Simulation summary

Ni3Ru in Pmmn, [001], [100] shear strain component = +1.12%; DFT (LDA); calculated band gap: 0.00 eV
ferroelectric lithium metaniobate; HSE06@PBE; calculated band gap: 5.45 eV [measured: optical gap 3.91 eV (UV absorption edge at an absorption coefficient of 20 cm-1)]
Co3NiSi8 in R-3m, ε_[1-100] = -3%, uniaxial; DFT (PBEsol); calculated band gap: 0.00 eV
LiIn in Pm-3m; PW91; calculated band gap: 0.00 eV
AuCl6Na2Y in Fm-3m; PBE0@PBE; calculated band gap: 3.86 eV
beta-indium(II) selenide; PBE0; calculated band gap: 1.69 eV [measured: band gap 1.34 eV (as the energy of the lowest free exciton, at 17 K, by optical absorption, on a single crystal)]
Al2LuO6Y in I-42m; PBE0; calculated band gap: 6.22 eV
HfZr2TiO8 in P2, at 1.5 GPa; GLLB-SC; calculated band gap: 5.52 eV
In3PSb2 in Imm2, ε_[100] = -1.5%, uniaxial; revPBE; calculated band gap: 0.00 eV
Mo3S5Te, 2D form, under an in-plane biaxial strain of +2%; HSE06@PBE; calculated band gap: 1.91 eV
CN3Nb2V2 in Cm, ε_[001] = -3%, uniaxial; DFT (PBEsol); calculated band gap: 0.00 eV
As4CdHgMg4 in Pm; vdW-DF-cx; calculated band gap: 0.22 eV